Calculated properties

Formula & Symmetry & Method & Volume [Å^3/atom] & measured \\
\hline
Cu3 Ga2 O6 Sc1 & #193 & r2SCAN+U & 11.5 & - \\
Tb5Al3 & P63/mcm & DFT-PBEsol & 25.9 & - \\
O4 Sn1 Ti1 & #61 & DFT-r2SCAN & 11.3 & - \\
IrPTe & P213 & DFT-r2SCAN & 18.6 & - \\
S1 Te1 Ti1 & #156 & r2SCAN+rVV10 & 23.4 & - \\
O7 P2 Sn1 & #14 & DFT-HSE06 & 13.6 & O7 P2 Sn1 (Pa-3): volume 14.04 Å³/atom (diffraction) \\
monoclinic double perovskite Sr2CaMoO6 & - & DFT-r2SCAN & 13.8 & volume 13.79 Å³/atom (diffraction) \\
Ni1 Pd1 Si2 & #26 & DFT-r2SCAN & 13.3 & - \\
Ba2 Cu1 Ga3 & #187 & r2SCAN+rVV10 & 27.3 & - \\
wurtz-stannite Cu2CdSiS4 & - & DFT-r2SCAN & 19.1 & volume 19.24 Å³/atom (diffraction) \\
Mn1 O2 Tl1 & #2 & r2SCAN+U & 18.1 & - \\
Hf1 Pt4 Ti1 Zr2 & #8 & DFT-r2SCAN & 18.3 & - \\
Fe3 Mg1 Na4 O16 P4 & #2 & r2SCAN+U & 11.0 & - \\
Na1 Sb1 Sn1 & #186 & DFT-HSE06 & 32.0 & - \\
Ba3 O9 Sb1 Sn2 & #164 & DFT-r2SCAN & 14.5 & - \\
PbAl2O4 & Ama2 & DFT-r2SCAN & 14.2 & volume 14.14 Å³/atom (diffraction) \\